Simulation summary

Calculations on ScInAlN3 in I4mm with SevenNet-0 (machine-learned potential) yield a formation enthalpy of -0.8 eV atom⁻¹.

With DFT (PBE), we obtain for Mn$_2$PdZn in P4/mmm (-1.2% biaxial strain in the (001) plane) (remark: not the ground state) an average volume per atom of 15 Å³/atom.

Calculations on rocksalt lanthanum antimonide (+1% biaxial strain in the (001) plane) with DFT (PBEsol) yield an average volume per atom of 34 Å³/atom. Experiment gives unstrained LaSb (Fm-3m) a volume of 33.93 Å³/atom (diffraction).

Calculations on Au$_2$Bi$_2$Cl$_2$NP in R3m (at 4.5 GPa) with vdW-DF-C09 yield an average volume per atom of 21 Å³/atom.